Simulation summary

HfTa3N4 (space group R-3m) (at 2 GPa) was studied in PET-OMAD-S (machine-learned potential), where its volume equals 10.6 Å³/atom.
Within DFT (PBE), FeMn2CSn (space group P4/mmm) (at 2 GPa) is found to have a volume of 11.6 Å³/atom.
Within MACE-MPA-0 (machine-learned potential), ordered Zr0.5Hf0.5O2 (space group P-4m2) is found to have a volume of 11.5 Å³/atom.
LiFeS2 (space group C2/m) was studied in PET-OMat-S (machine-learned potential), where its volume equals 14.2 Å³/atom.
Within DFT (PBE), BaCuP (space group P63/mmc) is found to have a volume of 23.8 Å³/atom.
Within PBE+D3(BJ), matlockite-type BaFI (space group P4/nmm) (-2.25% uniaxial strain along [110]) (remark: doubtful: it relaxed to a cell whose proportions differ from the given one's by over 8%) is found to have a volume of 28.6 Å³/atom. Measurements on unstrained BaFI (P4/nmm) find a volume of 28.74 Å³/atom (diffraction).
Within rev-vdW-DF2, ordered W0.5Mo0.5SSe (space group Pm) (-3% biaxial strain in the (001) plane) is found to have a volume of 18.4 Å³/atom.
Within DFT (LDA), CuAl2 (space group P-3m1) is found to have a volume of 13.9 Å³/atom. In the lab, CuAl2 (I4/mcm) shows a volume of 14.96 Å³/atom (diffraction).
Within DFT (PBEsol), TaSi2CGe2 (space group P3m1) is found to have a volume of 17.9 Å³/atom.
ordered InSe0.75S0.25 (space group P3m1) was studied in PET-OMAD-S+D3(BJ) (machine-learned potential), where its volume equals 26.6 Å³/atom.
Within r2SCAN+D3(BJ), GaS (space group P-6m2) is found to have a volume of 21.4 Å³/atom. Experimentally, GaS (P63/mmc) has a volume of 21.57 Å³/atom (diffraction).
Within DFT (LDA), Ge2ZrSnO6 (space group R3m) (+2% biaxial strain in the (10-10) plane) is found to have a volume of 13.9 Å³/atom.